Calculated properties

According to r²SCAN, Y3MgRhIr2Zn2 (space group Amm2) has a theoretical E_gap of 0.0 eV.

According to HSE06, Rb3(B12H12)I (space group #166) has a theoretical E_gap of 5.8 eV.

According to HSE06, DyRuAsO (space group #129) (remark: 4f levels left out) has a theoretical E_gap of 0.0 eV.

According to HSE06, CsNa2PuF6 (space group #146) has a theoretical E_gap of 3.8 eV.

At the HSE06 level, NaPH2Se2 (space group #12) shows a theoretical E_gap of 3.1 eV.

At the HSE06 level, Cr3NbS8 (space group #166) shows a theoretical E_gap of 0.0 eV.

At the HSE06 level, YOF (yttrium oxyfluoride) (space group #14) shows a theoretical E_gap of 6.7 eV. In experiments on YOF (R-3m), the band gap is 7.2 eV (powder).

According to r2SCAN+rVV10, LaSnTe3 (space group C2/m) has a theoretical E_gap of 0.1 eV.